DFT results

Within GGA-PBE, TiAlNb5Ru7 (space group Amm2) (uniaxial strain ε = +1% along [010]) is found to have a longest Nb–X distance (X = first-shell neighbor) of 3.351 angstrom and a mean ε_trans of -0.342 %.
Within GGA-PBE, In2Ga2SeTe3 (space group Fmm2) (+3% (100) biaxial strain, out-of-plane dimension fixed) is found to have a mh* (harmonic average over directions) of 0.411 m₀, an energy relative to the unstrained structure of 5.561 meV/atom and an average in-plane normal stress (+ tensile, − compressive) of 0.887 GPa.
Within PET-MAD-S 1.6 (machine-learned potential), GaB2P3 (space group P3m1) is found to have an arithmetic mean of the Voigt and Reuss shear moduli of 97.25 GPa, a Young's modulus (Voigt–Reuss–Hill average) of 232.2 GPa, an elastic tensor component C11 of 248.0 GPa, an elastic tensor component C12 of 50.09 GPa, an elastic tensor component C13 of 56.45 GPa and an elastic tensor component C33 of 324.8 GPa.
Within GFN1-xTB (tight binding), rutile (TiO2) ((001)-plane biaxial strain: -2%) is found to have a mh* (harmonic average over directions) of 0.797 m₀, an energy relative to the unstrained structure of 6.035 meV/atom and an average in-plane normal stress (+ tensile, − compressive) of -5.443 GPa. In the lab, unstrained TiO2 (anatase, I41/amd) shows a hole mass of 0.8 m_e (298 K).
Within r²SCAN, an ultrathin sheet of In2ClBr (biaxially strained in plane by +3%) (remark: doubtful) is found to have a conduction band minimum below the vacuum level of 2.57 eV.
CoWP (space group Pnma) (at 3 gigapascals) was studied in PBE+SOC, where its electronic DOS in a window of about ±0.4 eV centered on the Fermi energy equals 0.632 states/eV per atom.
wurtzite InN (space group P63mc) was studied in GGA-PBEsol, where its incompressibility equals 135 GPa. In the lab, it shows a bulk modulus of 125.5 GPa (powder, x-ray diffraction in a diamond-anvil cell).
Lu2Si2O7 (space group C2/m) was studied in HSE06@PBE, where its computed energy gap equals 6.62 eV. Experimentally, it has an optical gap of 7.15 eV (10 K, exciton peak in synchrotron VUV luminescence excitation).
KLaZr2O6 (space group P4/mmm) (on the lattice of KLaTi2O6) was studied in MACE-MPA-0 (machine-learned potential), where its lowest zone-center optical phonon frequency (negative if imaginary) equals -107.0 cm^-1.
CdMn2ZnSe4 (space group Pm) (+3% (100) biaxial strain, out-of-plane dimension fixed) was studied in GGA-PBE, where its maximum local spin moment equals 4.152 μB and its average in-plane normal stress (+ tensile, − compressive) equals 3.098 GPa.
Zr4ZnGeC2 (space group P-6m2) was studied in GGA-PBEsol, where its computed energy gap equals 0.00 eV.
Within PET-OMAD-S (machine-learned potential), Ge3SSeTe (space group Cm) (uniaxial strain ε = +1.6% along [001]) is found to have an energy relative to the unstrained structure of 0.555 meV/atom and a σ (uniaxial, tension positive) of 0.499 GPa.
Within r²SCAN, mohite (Cu2SnS3) is found to have a volume of 20.0 A^3/atom. Experimentally, it has a volume of 20.11 Å³/atom (diffraction).
Pb2SSe (space group R-3m) ((0001)-plane biaxial strain: +0.5%) was studied in r²SCAN (remark: without LO-TO splitting), where its highest Γ-point phonon frequency equals 189 cm^-1.
Within HSE06@PBE, beta-Si3N4 (space group P63/m) (started as P63) is found to have a computed Eg (direct) of 5.960 eV. In the lab, Si3N4 (cubic spinel, Fd-3m) shows a band gap of 4.8 eV (powder, soft X-ray absorption and emission spectroscopy).
HfMoN2 (space group P-3m1) was studied in GGA-PBE (remark: doubtful), where its electronic DOS in a window of about ±0.2 eV centered on the Fermi energy equals 0.427 states/eV per atom.
Within PBE+U, MnZnO2 (space group P3m1) is found to have an electronic DOS in a window of about ±0.2 eV centered on the Fermi energy of 0.027 states/eV per atom, a degree of spin polarisation around EF of 76.41 % and a maximum local spin moment of 4.469 μB.
Within HSE, CsLuTi2O6 (space group Amm2) is found to have a computed energy gap of 3.97 eV.
HfTiGe2O8 (space group Pm) (uniaxial strain ε = +1.6% along [010]) was studied in GGA-PBEsol, where its computed Eg (direct) equals 3.452 eV.
VOCl (space group Pmmn) ((001)-plane biaxial strain: -0.8%) was studied in LDA, where its electronic DOS in a window of about ±0.2 eV centered on the Fermi energy equals 1.011 states/eV per atom, its degree of spin polarisation around EF equals 100 % and its maximum local spin moment equals 1.797 μB. Experimentally, unstrained VOCl (orthorhombic, Pmmn) has an ordered moment of 1.48 μB (for V, 4 K).
GaBP2 (space group P-4m2) (Pmm2 atomic arrangement with 33% mixed pairs) was studied in PET-OMat-S (machine-learned potential), where its total energy with respect to the P-4m2-ordered phase equals 0.000 meV/atom.
Within revPBE, orthorhombic PtSi (space group Pnma) is found to have a volume of 15.6 A^3/atom. In the lab, it shows a volume of 14.79 Å³/atom (diffraction).
Li2Ta2O3Te3 (space group R3) was studied in GGA-PBE, where its electronic DOS in a window of about ±0.2 eV centered on the Fermi energy equals 0.434 states/eV per atom.
Within HSE, cubic perovskite KNiF3 (space group Pm-3m) is found to have a maximum local spin moment of 1.756 μB. Experiment gives it an ordered moment of 2.2 μB (perovskite, for Ni).
Within r²SCAN+rVV10, CrSBr (space group Pmmn) (at 6 GPa) is found to have a volume of 19.3 A^3/atom.
SnGeSi2O8 (space group Pm) (under uniaxial strain of +2.4% in the [001] direction, other dimensions fixed) was studied in r²SCAN, where its electron band mass equals 0.34 m₀.
MnRhNiGe (space group F-43m) was studied in revPBE, where its electronic DOS in a window of about ±0.2 eV centered on the Fermi energy equals 0.780 states/eV per atom, its average electron speed at the Fermi level equals 3.619 10⁵ m/s, its degree of spin polarisation around EF equals -34.66 % and its maximum local spin moment equals 3.640 μB.
Ge4S7Se (space group R3m) was studied in GGA-PBE, where its ρ equals 3.990 g/cm3, its average distance from each atom to its closest neighbor equals 2.446 angstrom, its unit cell dimension a equals 7.075 angstrom, its c lattice constant equals 17.11 angstrom and its average of the 6 shortest interatomic distances from the Ge site equals 2.458 angstrom.
Within GGA-PBE, wurtzite BeTe (space group P63mc) is found to have a lowest zone-center optical phonon frequency (negative if imaginary) of 67.92 cm^-1.
Mn6InGaC2 (space group P4/mmm) ((001)-plane biaxial strain: -1.5%) was studied in GGA-PBE, where its volume equals 11.5 A^3/atom.
bcc Mg was studied in GGA-PBEsol, where its computed energy gap equals 0.00 eV. Experiment gives Mg (P63/mmc) a band gap of 0 eV (a metal, no gap).
CSi2 (space group P3m1) was studied in PET-OMat-S (machine-learned potential), where its volume equals 12.7 A^3/atom.